Compound	Symmetry	Case	Method	Remark	Result	expt.
AlB2-type terbium diboride	-	-	OFR2	-	density of states within about 0.2 eV of the Fermi energy 1.217 states/eV per atom; avg. Fermi velocity vF 1.601 10⁵ m/s; spin polarisation near the Fermi level -72.34 %; maximum local spin moment 5.881 μB	ordered moment = 8.3 μB (for Tb, 5 K, neutron powder diffraction)
UCoGe	Pnma	(0 1 0) surface plane, 8.7 Å thin film	BEEF-vdW	-	work function Φ 4.0 eV	-
4H-germanium	-	-	optB88-vdW	-	computed occupied-unoccupied gap 0.000 eV	-
Mo₅RuAl₂	P-4m2	Cd-for-Al substitution, site fraction 1/8	HSEsol	-	density of states within about 0.4 eV of the Fermi energy 0.421 states/eV per atom	-
ordered CdS₀.₅Se₀.₅	I-42d	neutral He interstitial, 40-site supercell, all Δμ = 0 relative to the elemental phases	r2SCAN	-	formation energy E_f 0.5 eV	-
distrontium stannate	P4₂/ncm	Ge-for-O substitution (site 1 of 3), site fraction 1/16	WC	doubtful	net spin magnetic moment per cell 0.375 μB; maximum local spin moment 0.312 μB	-
Hf₃ZrS₇Se	Pm	Nb-for-Hf substitution (site 2 of 3), site fraction 1/6	SevenNet-l3i5+D3(BJ) (machine-learned potential)	-	energy of substitution 2.2 eV	-
InAl2P2Sb	Imm2	-	PBEsol	-	electron effective mass 0.14 mₑ	-
NaCl-type cerium(III) nitride	-	P-for-N substitution, 25% P substitution	AM05	-	density of states within about 0.4 eV of the Fermi energy 2.346 states/eV per atom; maximum local spin moment 0.000 μB	-
PtPd₉Bi₂	P4/mmm	Ni-for-Pd substitution (site 2 of 4), site fraction 1/18	PBEsol	-	density of states within about 0.4 eV of the Fermi energy 1.034 states/eV per atom	-
La₂PtGa	P2₁/m	(1 0 0) surface plane, 17.1 Å thin film	r2SCAN+SOC	-	computed band gap Eg 0.0 eV	-
Ag₁₂In₃Au	Fmm2	-	PBEsol	-	density of states within about 0.4 eV of the Fermi energy 0.285 states/eV per atom; mixing energy relative to Ag₃In and Ag₃Au in the Pmmn structure -2.358 meV per atom	-
ordered In₀.₂₅Al₀.₇₅P	Pc	neutral In vacancy defect, 32-atom simulation cell	PBEsol	doubtful: the cell, or its vacuum, may be too small for this result	computed widest band gap in the vicinity of the Fermi level 1.538 eV; computed occupied-unoccupied gap 0.106 eV	-
Rh2Co3	R-3m	(10-11) surface, 8.9 Å film	MS-PBEl	-	computed band gap Eg 0.0 eV	-
Ni₂Cu₄Al₉	P-3m1	Ag-for-Ni substitution, site fraction 1/6	HSE06	-	energy of substitution 2.3 eV	-
Pt₃Cu₅	R-3m	Ga-for-Pt substitution, site fraction 1/12	HSE12s	-	density of states within about 0.4 eV of the Fermi energy 0.301 states/eV per atom	-
NaGaGeO₄	I-4	S-for-O substitution, site fraction 1/20	PBEsol	-	computed widest band gap in the vicinity of the Fermi level 2.808 eV; computed occupied-unoccupied gap 2.808 eV	-
YRhAuAg	Pmmm	-	PBEsol+DMFT	-	highest long-lived on-site d-electron moment in the paramagnetic (PM) phase 0.010 μB; largest instantaneous d-shell moment m_inst 1.139 μB	-
NiCu3	P-6m2	-	LDA	-	net magnetic moment μ 0.0 μB/atom	-
Sr₂Ir₂GaSi	P4mm	neutral Ir on the Ga site, 24-site supercell, all Δμ = 0 relative to the elemental phases	AM05	doubtful: it includes the strain energy of another functional's geometry	formation energy E_f 2.1 eV	-
Rh₂Co	-	thin (0001)-oriented layer, thickness ≈ 13 Å, indexed as {111} in the underlying cubic cell	MS-PBEl	-	net magnetic moment μ 0.7 μB/atom	-
BaNiGe	Cmce	-	MACE-MPA-0 (machine-learned potential)	-	lowest ω_opt(Γ) (< 0 if imaginary) 40.99 cm⁻¹	-
Mg₂HgZn₂Se₅	Cm	neutral O interstitial, 30-site supercell, all Δμ = 0 relative to the elemental phases	r2SCAN	-	formation energy E_f -0.5 eV	-
TiRuAl5	P4/mmm	-	HISS	-	density of states within about 0.4 eV of the Fermi energy 0.301 states/eV per atom	-
BaAl₂Sn₂	P4/nmm	(1 0 0) surface plane, 5.1 Å thin film	PET-OMAD-S (machine-learned potential)	-	surface energy per unit area 0.5 J/m2	-
Ga2AsSb	I-42d	(110) surface, 4.2 Å film	TASK	-	electron affinity 3.3 eV	-
Mg₂Rh₆C	Fm-3m	(1 1 1) surface plane, 13.6 Å thin film	HSE06	-	computed band gap Eg 0.0 eV	-
Ti₂N₂S	Cmc2₁	-	HSE06	-	a-axis lattice constant 11.38 angstrom; lattice parameter b 5.926 angstrom; c 5.323 angstrom; ρ 2.883 g/cm³; avg. NN distance rNN 1.966 angstrom; shortest interatomic distance d_min 1.888 angstrom	-
Ti₄CrAlC₂	P-6m2	Mg-for-Ti substitution (site 1 of 2), 6.25% Mg substitution	PBEsol+DMFT	-	highest long-lived on-site d-electron moment in the paramagnetic (PM) phase 3.850 μB; largest instantaneous d-shell moment m_inst 4.043 μB	-
TiSiGe	Pm	-	WC	doubtful: the average over energy may be far from the value at the Fermi level itself, and can even change the other way	density of states within about 0.4 eV of the Fermi energy 0.337 states/eV per atom	-
Ba₂OHI	-	thin (100)-oriented layer, thickness t ≈ 12 Å (ordered-cell indices), Pb substitution at the outermost Ba sites	PBEsol	-	distance between the outermost atomic planes 9.620 angstrom; distance from a substituted site to the nearest host atom in the film 2.228 angstrom	-
MnPd2Pt2Zn3	Pmmm	-	LDA	-	net magnetic moment μ 0.6 μB/atom	-